First-principles data

Within DFT-HSE06, RuCuAl4 [P4/mcc] (remark: doubtful) is found to have an average DOS within approximately ±0.4 eV of the Fermi level of 0.376 states/eV per atom.

TiVGe [P4/nmm] (+3.6% [001]/[110] shear strain) was studied in optB88-vdW, where its average DOS within approximately ±0.2 eV of the Fermi level equals 0.575 states/eV per atom.

PbHgS2 [Pmc21] was studied in evGW@r²SCAN, where its computed smallest direct gap equals 2.249 eV.

SnGeSe4 [I-4] was studied in DD-r²SCANH, where its computed band gap equals 2.7 eV.

lanthanum yttrium oxide [P-3m1] was studied in DFT-PBEsol, where its minimum optical phonon frequency ω_min at the Γ point (imaginary modes negative) equals 72.22 cm-1, its average lattice thermal conductivity at 300 K equals 3.141 W/m·K, its in-plane (⊥ c) lattice thermal conductivity at 300 K equals 3.147 W/m·K, its lattice thermal conductivity parallel to c (300 K) equals 3.130 W/m·K and its isotropic average of the lattice thermal conductivity tensor at 300 K in the absence of isotopic disorder equals 3.142 W/m·K.

Within BEEF-vdW, Cd2Hg2SeTe3 [P3m1] is found to have a volume per atom of 36 Å³ per atom.

In2Ga2As3Sb [P3m1] (at 2 GPa) was studied in GFN1-xTB (tight binding), where its minimum optical phonon frequency ω_min at the Γ point (imaginary modes negative) equals -28.83 cm-1.

Within SevenNet-0 (machine-learned potential), sodium hexafluorostannate [P-31m] is found to have a ΔHf of -2.7 eV atom⁻¹.

Within r²SCAN+rVV10, tin monoxide [Pmn2_1] (+2% biaxial strain parallel to (001), zero out-of-plane strain) is found to have a computed band gap of 1.8 eV. Experimentally, unstrained SnO (P4/nmm) has a band gap of 0.7 eV.

VCr2S6 [P-31m] was studied in rVV10, where its net spin moment equals 0.6 μB/atom.

Within SevenNet-0+D3(BJ) (machine-learned potential), LiK2BiCl6 [R3] (remark: doubtful) is found to have a volume per atom of 27 Å³ per atom.

Within B3LYP, 3R-MoS2 [R3m] is found to have a computed smallest direct gap of 2.659 eV.

Hf3Se4Te2 [C2/m] ((100)-plane biaxial strain: -3%) was studied in optB88-vdW, where its volume per atom equals 27 Å³ per atom.

Within r²SCAN+D3(BJ), Cu2GeS2Se [Imm2] (remark: doubtful: it includes the strain energy of another functional's geometry) is found to have a ΔHf of -0.4 eV atom⁻¹.

Within optB86b-vdW, CsRbH4N2 [Pm] (+3% biaxial strain in the (001) plane, other dimensions held) is found to have a computed smallest direct gap of 1.916 eV.

CaYRh4 [F-43m] was studied in PBEsol+DMFT, where its max. long-lived d moment (PM state) equals 0.095 μB, its largest unscreened (instantaneous) d-shell local moment equals 1.211 μB and its quasiparticle mass enhancement equals 1.185.

Within TASK, NS2O [P-1] is found to have a computed band gap of 2.5 eV.

Within DFT (LDA), germanium-I (remark: without LO-TO splitting) is found to have a maximum zone-center phonon frequency (no LO-TO splitting) of 291 cm-1. In experiments on it, the highest zone-centre phonon is 300.5 cm⁻¹ (diamond cubic, 300 K, micro-Raman spectroscopy).

Zr3Co4Zn [R-3m] was studied in DFT-PBEsol, where its net spin moment equals 0.2 μB/atom.

Li4Sr3SnGeN6 [Cm] was studied in DFT-PBEsol, where its volume per atom equals 14 Å³ per atom.

ZrVI6 [P-31m] was studied in DFT (LDA) (remark: not the ground state), where its elastic stiffness coefficient c33 equals 51.48 GPa, its elastic stiffness coefficient c44 equals 6.66 GPa and its Poisson's ratio (Voigt–Reuss–Hill average) equals 0.248.

Li2Tl2STe2Se [C2] was studied in r²SCAN+D4, where its computed band gap equals 1.1 eV.

Sn3VS7Te [P3m1] was studied in BEEF-vdW (remark: doubtful: it relaxed to a cell whose proportions differ from the given one's by over 8%), where its volume per atom equals 25 Å³ per atom.

BeZn4SSe4 [R3m] was studied in MACE-MPA-0 (machine-learned potential), where its elastic stiffness coefficient c44 equals 25.83 GPa, its Poisson's ratio (Voigt–Reuss–Hill average) equals 0.297, its polycrystalline P-wave velocity equals 4.692 km/s, its shear sound speed (polycrystalline) equals 2.522 km/s and its Debye characteristic temperature from elastic data equals 300.3 K.

SrPt2In2 [I4/mmm] was studied in DFT-r2SCAN, where its volume per atom equals 23 Å³ per atom.

Within r²SCAN+SOC, K2Tl3InCl6 [C2] is found to have a volume per atom of 32 Å³ per atom.

Within DFT-HSE06, Sc3Ru2Tl [P4/mmm] is found to have an average DOS within approximately ±0.2 eV of the Fermi level of 0.367 states/eV per atom.

Pt2PdAu3 [P-3m1] was studied in DFT-r2SCAN, where its crystallographic density Dx equals 18.53 g/cm^3, its mean nearest-neighbour distance equals 2.818 angstrom, its cell parameter a equals 5.649 angstrom, its cell parameter along the c axis equals 7.053 angstrom, its mean bond length at the Pd site for 12-fold coordination equals 2.842 angstrom and its mean bond length at the Au site for 12-fold coordination equals 2.845 angstrom.

Within DFT (LDA), AgTaWMo [Pmmm] (remark: doubtful: it includes the strain energy of another functional's geometry) is found to have a ΔHf of 0.3 eV atom⁻¹.

bismuth oxyselenide [I4/mmm] (+2.4% [100]/[001] shear strain) was studied in DFT-r2SCAN, where its mean nearest-neighbour distance equals 2.489 angstrom, its minimum distance from O to its nearest neighbors equals 2.301 angstrom and its first-shell O bond distance (max.) equals 2.342 angstrom.

HgInAlTe4 [I-4] was studied in DD-RSH-CAM, where its computed band gap equals 1.6 eV.

Ba2ScO3F [P4/nmm] (under uniaxial strain of -2.4% in the [001] direction) was studied in DFT-HSE06, where its minimum optical phonon frequency ω_min at the Γ point (imaginary modes negative) equals 46.01 cm-1.